Calculated properties

Compound, Symmetry, Method, Result, observed
NiCu2Zn, "P4/mmm, #123", r2SCAN, cell volume per atom 11.5 Å^3/atom, volume 12.01 Å³/atom (diffraction)
La2Ni2Zn, "Immm, #71", r2SCAN, cell volume per atom 20.3 Å^3/atom, -
Sc2O2(SeO3), "P2_1/c, #14", HSE06, theoretical Eg (direct) 5.88 eV; theoretical Eg^SOC 5.82 eV, -
ScMo, "Pm-3m, #221", linear response in LDA, Stoner factor (maximum value) 0.79, -